Computed values

tetragonal ordered Ga0.4Al0.6N (space group I4/mmm); DFT (PBEsol); frequency of the lowest Γ-point optical mode (negative values denote imaginary frequencies): 144.5 cm-1; κ_l,avg (300 K): 23.09 W/(m K); phonon thermal conductivity κ_ph in the plane normal to c at 300 K: 25.31 W/(m K); isotropic average of the lattice thermal conductivity tensor at 300 K in the absence of isotopic disorder: 23.21 W/(m K)
Be2TeSe (space group Cmmm); HLE16; m_h* (harmonic average over directions): 0.585 m₀
rhombohedral MgZn2Sc2O6 (space group R3m); DFT (PBEsol); frequency of the lowest Γ-point optical mode (negative values denote imaginary frequencies): 68.48 cm-1; average high-frequency dielectric constant: 4.222; long-wavelength refractive index n_∞ averaged over polarisation directions: 2.055; refractive index difference n_e − n_o: -0.045
orthorhombic Zr3HfCN3 (space group Amm2), fixed Zr3NbCN3 cell; DFT (PBEsol); bulk resistivity at room temperature: 11.9 uOhm cm
hexagonal YPd2Al (space group P63/mmc), at 9 GPa; r2SCAN meta-GGA (remark: without LO-TO splitting); ω_max(Γ): 320 cm-1
trigonal SrLaCu2P2 (space group P-3m1); rSCAN; calculated energy band gap: 0.00 eV
brookite (TiO2), uniaxial strain ∥ [001]: +1.6%, transverse dimensions constant; HSE06 hybrid DFT; calculated lowest direct band-gap energy E_dir: 3.905 eV; vs measured: unstrained TiO2 (brookite, Pbca): band gap 3.2 eV (direct)
GeSn2Si (space group Cm); r2SCAN meta-GGA; density of states N(E) averaged over approximately E_F ± 0.4 eV: 0.077 states/eV per atom; max. Γ phonon freq. (computed cell): 361.2 cm-1; excess enthalpy over a mechanical mixture of Cmme GeSi3 and Cmme GeSn3: 72.08 meV atom⁻¹
cubic Rb2AgInF6 (space group Fm-3m); HSE06 hybrid DFT (remark: without LO-TO splitting); ω_max(Γ): 515 cm-1
trigonal In2AlAsSb2 (space group P3m1); DFT (PBEsol); atomic volume: 30.5 Å³/atom
trigonal LaTiTaO6 (space group P-31c); r2SCAN meta-GGA; average high-frequency dielectric constant: 4.544; long-wavelength refractive index n_∞ averaged over polarisation directions: 2.132; refractive index difference n_e − n_o: -0.209
tetragonal AgCd2InSe4 (space group I-42m); optB88-vdW (remark: doubtful: the gap is so narrow that the bands may be crossed or inverted); calculated energy band gap: 0.06 eV
B2 CuPd (space group Pm-3m); DFT (PBEsol); atomic volume: 13.0 Å³/atom; vs measured: volume 13.34 Å³/atom (diffraction)
In2SbBi (space group I-42d); DFT-LDA; atomic volume: 35.1 Å³/atom
tetragonal SrPdIrGe2 (space group I-4m2); PET-OMat-S (machine-learned potential); isotropic shear modulus μ (Hill approximation): 23.74 GPa; VRH-averaged elastic modulus E: 64.06 GPa; C11: 124.3 GPa; C12: 24.69 GPa; C13: 59.64 GPa; C33: 102.1 GPa
rhombohedral SrAlInSnO6 (space group R3), -2% biaxial strain parallel to (11-20); DFT (PBEsol); calculated energy band gap: 2.96 eV